compound & space group & system & experiment & theory & remark & result \\
\hline
wurtzite-stannite copper cadmium germanium sulfide & Pmn2₁, no. 31 & under biaxial strain of +1% in the (010) plane, other dimensions fixed & - & HSE06 hybrid DFT & - & mean distance to the nearest neighbour 2.302 Å; shortest distance from S to its first shell of neighbours 2.237 Å; longest distance from S to its first shell of neighbours 2.580 Å \\
CuLaO₃ & R3̄c, no. 167 & - & volume 11.54 Å³/atom (diffraction) & MACE-MPA-0 (machine-learned potential) & - & volume 11.8 Å³ per atom \\
CaV₂O₆ (calcium metavanadate) & C2/m, no. 12 & - & - & DFT (PBEsol) & doubtful & hole mass (harmonic mean over directions) 3.506 m_e \\
BiNb₂O₆ & C2/m, no. 12 & - & - & HSE06 hybrid DFT & - & density of states within about 0.2 eV of the Fermi level 0.296 states/eV per atom \\
FeCs₂F₅ & P4/mmm, no. 123 & - & - & DFT (PBEsol) & - & volume 21.3 Å³ per atom \\
As₉Se₄S₂ & P1̄, no. 2 & - & - & DFT (PBEsol) & - & density of states within about 0.4 eV of the Fermi level 0.322 states/eV per atom \\
Al₃Ga₄P₆As & R3m, no. 160 & under biaxial strain of +1% in the (101̄0) plane & - & r2SCAN meta-GGA & - & lattice constant c 67.22 Å; density 3.511 g/cm³; mean distance to the nearest neighbour 2.378 Å; shortest distance from As to its first shell of neighbours 2.412 Å; longest distance from As to its first shell of neighbours 2.468 Å; strain normal to the (10-10) plane -0.574 % \\
Al₃PtNb₂ & R3̄m, no. 166 & - & - & PBEsol+SOC & - & density of states within about 0.2 eV of the Fermi level 0.506 states/eV per atom \\